Simulation summary

LiClO4·H2O in P1 was studied in r2SCAN+rVV10, where its E_form equals -0.81 eV/atom. As measured, LiClO4(H2O) (phase not stated) has a formation enthalpy of -697.1 kJ/mol (298 K).
Within DFT (r2SCAN), a (100)-oriented NbRh₃B surface in Pm3̄m is found to have a surface energy of 1.17 J m⁻².
Within DFT (r2SCAN), SrNi₂AlO₆ in P1̄ is found to have a maximum local magnetic moment of 0.81 μB.
Within DFT-PBE, TlFe(SeO₃)₂ in R3 is found to have a volume of 17.9 Å^3/atom.
Eu(OH)Cl in P3m1 was studied in r2SCAN+rVV10, where its mass per unit volume equals 4.91 g/cm³, its E_hull (compound itself excluded from the hull) equals 35 meV per atom and its cohesive energy equals 4.53 eV/atom.
Within DFT (r2SCAN), YCoGe in Pnma is found to have a mass per unit volume of 6.83 g/cm³, an E_hull (compound itself excluded from the hull) of 26 meV per atom, a cohesive energy of 4.87 eV/atom and a DOS at EF of 0.46 per eV per atom.
Within r2SCAN+rVV10, Bi in Pbcm is found to have a magnetic moment per atom of 0.00 μ_B/atom.
Within DFT (r2SCAN), NaCoS2 in C2/c (remark: the magnetic order is undecided) is found to have a maximum local magnetic moment of 2.07 μB, a magnetization of 0.00 T and an E(lowest non-FM order) − E(FM) of -111 meV per magnetic atom.
Within r2SCAN+U, Mn₂O₃ in C2/c is found to have a volume of 10.4 Å^3/atom. In experiments on Mn2O3 (Ia-3), the volume is 10.45 Å³/atom (diffraction).
Within rev-vdW-DF2, 3R-WS₂ is found to have a magnetic moment per atom of 0.00 μ_B/atom.
GdScBi in I4/mmm (element: H) was studied in DFT (r2SCAN), where its avg. E_bind of H inserted into the host equals 0.75 eV.
LuURh₂ in Fm3̄m was studied in DFT (r2SCAN), where its magnetic moment per atom equals 0.56 μ_B/atom.